[DFT (PBE)] SnSi₇ [P4̄3m], ε_biax = +0.5% in the (001) plane: average volume per atom = 22.2 Å3/atom
[MACE-MPA-0 (machine-learned potential)] Ga3AsSb2 [Imm2]: average volume per atom = 27.7 Å3/atom
[SevenNet-l3i5+D3(BJ) (machine-learned potential)] Cd₂AsI [R3m]: average volume per atom = 32.6 Å3/atom
[DFT (PBE)] Bi2Al4O9 [Pbam], +1% biaxial strain in the (001) plane: average volume per atom = 12.6 Å3/atom [expt.: unstrained Bi2Al4O9 (Pbam): volume 11.90 Å³/atom (diffraction)]
[DFT (PBE)] Hf₃ZrC₃O [Pmmm]: average volume per atom = 12.5 Å3/atom
[DFT (PBE)] LiRuN [P6₃mc]: average volume per atom = 12.7 Å3/atom
[MACE-MPA-0 (machine-learned potential)] BiSb [Fm3̄m]: average volume per atom = 32.5 Å3/atom
[PBE+D3(BJ)] zinc-blende GaP: average volume per atom = 20.5 Å3/atom [expt.: volume 20.24 Å³/atom (diffraction)]
[rigid-ion Morse (force field)] alpha-Al₂O₃ [R3̄c], 5 GPa: average volume per atom = 8.2 Å3/atom [expt.: Al2O3 (R-3c) at ambient pressure: volume 8.53 Å³/atom (diffraction)]
[DFT (PBE)] HfTi₃VN₅ [R3m]: average volume per atom = 9.9 Å3/atom
[DFT (PBEsol)] Mg₃ZnO₄ [Pm3̄m], 20 GPa: average volume per atom = 8.6 Å3/atom
[DFT (PBEsol)] TiHf₂NbS₈ [Cmm2]: average volume per atom = 20.7 Å3/atom
[rVV10] Au2CdSnO4 [P4mm]: average volume per atom = 16.3 Å3/atom
[AM05] WC-type MoN [P6̄m2]: average volume per atom = 9.9 Å3/atom [expt.: MoN (P63mc): volume 10.01 Å³/atom (diffraction)]
[DFT (PBE)] Pt4NiAl5 [P3m1]: average volume per atom = 17.0 Å3/atom
[DFT (PBEsol)] Li2NF [P-6m2], at 15 GPa: average volume per atom = 7.4 Å3/atom
[rigid-ion Morse (force field)] MnCr2O4 [F-43m], +1% biaxial strain in the (001) plane: average volume per atom = 11.1 Å3/atom [expt.: unstrained MnCr2O4 (Fd-3m): volume 10.72 Å³/atom (diffraction)]
[DFT (PBE)] ScAlSi₂O₇ [C2]: average volume per atom = 10.7 Å3/atom
[PET-MAD-S 1.6 (machine-learned potential)] SrHfO₃ [Imma]: average volume per atom = 13.7 Å3/atom
[DFT (PBEsol)] LaYB₄C₄ [P4/m]: average volume per atom = 10.7 Å3/atom
[PET-OMat-S (machine-learned potential)] Co2Si-type Ni₂Ge, ε_biax = -2% in the (100) plane: average volume per atom = 11.8 Å3/atom
[MACE-MPA-0+D3(BJ) (machine-learned potential)] Li2AgCl3 [Immm]: average volume per atom = 18.2 Å3/atom
[ADP (force field)] fcc Ni, initial structure: fcc: average volume per atom = 10.9 Å3/atom [expt.: volume 10.94 Å³/atom (293 K, diffraction)]
[PET-OMAD-S (machine-learned potential)] AgCu₂ [P3̄m1]: average volume per atom = 13.3 Å3/atom